Computed values

formula & symmetry & functional & remark & formation energy [eV per atom] & measured \\
\hline
Hf₂ZrMoSe₈ (hafnium zirconium molybdenum selenide) & No. 12 & r2SCAN+rVV10 & doubtful: the cell isn't fully relaxed & -1.24 & - \\
Zr-Mn compound ZrMn₂ & No. 227 & HSE & doubtful: it includes the strain energy of another functional's geometry & 0.32 & ZrMn2 (P63/mmc): formation enthalpy = -74.1 kJ/mol (powder, high-temperature direct synthesis calorimetry) \\
Cu₃ClI₂ & No. 44 & PET-MAD-S 1.6 (machine-learned potential) & - & -0.38 & - \\
MgHg2Te3 & P-3m1 & r²SCAN & - & -0.31 & - \\
V3W2 & R-3m & RPA@r2SCAN & - & -0.05 & - \\
BeMgO₂ (beryllium magnesium oxide) & No. 122 & r²SCAN & - & -2.88 & - \\
Zr-Rh-Cu compound Zr₄RhCu & No. 65 & r²SCAN & - & -0.38 & - \\
V₂AlN (vanadium aluminum nitride) & No. 194 & PET-OMat-S (machine-learned potential) & - & -0.81 & - \\
YIn2AlN4 & C2/m & PET-OMat-S (machine-learned potential) & - & -0.50 & - \\
ZnBiP (zinc bismuth phosphide) & No. 156 & LDA & - & 0.13 & - \\
KTlCa₂Br₆ (potassium thallium calcium bromide) & No. 146 & SCAN & doubtful: it includes the strain energy of another functional's geometry & -2.08 & - \\
Hf4ZrMn5 & P4/mmm & GGA-PBEsol & doubtful: the cell isn't fully relaxed & -0.14 & - \\
Ru₃In₂B₂ (ruthenium indium boride) & No. 65 & GGA-PBEsol & - & -0.06 & - \\
Li₂SrSnSe₄ (lithium strontium tin selenide) & No. 121 & GGA-PBEsol & - & -1.14 & - \\
Ce2Co2SiGeH2 & P4mm & r²SCAN & - & -0.66 & - \\
MnSeO₅ & No. 15 & GGA-PBEsol & - & -0.99 & - \\